Ga<sub>5</sub>AlP<sub>5</sub>As (Cm) by GFN1-xTB (tight binding) => compression modulus 56 GPa
LaMnPS (P4/nmm) by MACE-MPA-0 (machine-learned potential) (remark: doubtful: it relaxed to a cell whose proportions differ from the given one's by over 8%) => compression modulus 76 GPa
face-centered cubic palladium by r²SCAN => compression modulus 187 GPa; vs measured: bulk modulus 180.8 GPa (fcc)
ThWB<sub>4</sub> (Cmmm) by r²SCAN => compression modulus 236 GPa
Ag2ScAlO4 (P-3m1) by r²SCAN => compression modulus 150 GPa
cubic GeTiO<sub>3</sub> by r²SCAN => compression modulus 198 GPa
Al<sub>4</sub>As<sub>3</sub>Sb (Amm2), on the lattice of Ga4As3Sb by GGA-PBEsol => compression modulus 70 GPa
Li<sub>3</sub>Au (Fm-3m) by LDA => compression modulus 43 GPa
SnGe (F-43m) by RPBE => compression modulus 42 GPa
fcc copper by SevenNet-0 (machine-learned potential) => compression modulus 143 GPa; vs measured: bulk modulus 140 GPa (cold-drawn)
zirconium germanate (I-4m2) by GGA-PBE => compression modulus 160 GPa; vs measured: ZrGeO4 (I41/a): bulk modulus 238 GPa (high-pressure angle-dispersive powder X-ray diffraction)
TiNbRu<sub>2</sub> (P4/mmm) by PET-OMat-S (machine-learned potential) => compression modulus 217 GPa
MnZnO<sub>2</sub> (Cm) by PET-OMat-S (machine-learned potential) (remark: doubtful) => compression modulus 113 GPa
Cs2PdC2 (P-3m1) by PET-OMAD-S (machine-learned potential) => compression modulus 32 GPa
PrRh₃C₂ (praseodymium rhodium carbide) (P6/mmm) by PET-OMat-S (machine-learned potential) => compression modulus 212 GPa
HgCdTe<sub>2</sub> (R3m) by Stillinger-Weber (force field) => compression modulus 42 GPa
CdZn<sub>2</sub>S<sub>3</sub> (P6<sub>3</sub>mc) by r²SCAN => compression modulus 70 GPa
W<sub>4</sub>Mo<sub>3</sub> (Fmm2) by PET-MAD-S 1.6 (machine-learned potential) => compression modulus 210 GPa
ZnSnPAs (Pmm2) by PET-OMat-S (machine-learned potential) => compression modulus 59 GPa
Mg<sub>2</sub>Cd<sub>2</sub>Se<sub>3</sub>Te (P3m1) by GGA-PBE => compression modulus 41 GPa
Zn<sub>2</sub>HfSnO<sub>6</sub> (R3) by GGA-PBE => compression modulus 123 GPa
Rb<sub>4</sub>AgInH<sub>8</sub> (Cmmm) by PET-OMAD-S (machine-learned potential) => compression modulus 12 GPa
InAs (P63/mmc) by r²SCAN => compression modulus 70 GPa; vs measured: InAs (F-43m): bulk modulus 58 GPa
Al5P3As2 (R3m) by GFN1-xTB (tight binding) => compression modulus 69 GPa
WSiC<sub>2</sub> (P-4m2) by SevenNet-0 (machine-learned potential) => compression modulus 238 GPa
PdCo3Ge2Si2 (Pm) by MACE-MPA-0 (machine-learned potential) => compression modulus 163 GPa
perovskite RbMnF3 (Pm-3m) by r²SCAN => compression modulus 72 GPa; vs measured: bulk modulus 68 GPa (cubic perovskite, adiabatic)
thortveitite (scandium disilicate) by rigid-ion Morse (force field) => compression modulus 174 GPa
VNiSi (F-43m) by SevenNet-l3i5 (machine-learned potential) => compression modulus 265 GPa
Al<sub>2</sub>PAs (P-4m2) by GGA-PBE => compression modulus 74 GPa
bct Sn (I4/mmm) by GGA-PBEsol => compression modulus 56 GPa; vs measured: bulk modulus 56.65 GPa (body-centered tetragonal, high-pressure phase, extrapolated to zero pressure, diamond anvil XRD)
CdHg<sub>4</sub>S<sub>5</sub> (R3m) by PET-OMAD-S (machine-learned potential) => compression modulus 59 GPa